C7H9N2O4P (P-1): calculated and measured properties

Volume. Calculations give 9.46 Å³/atom with r2SCAN+rVV10. Experiment gives 10.05 Å³/atom (298 K, diffraction).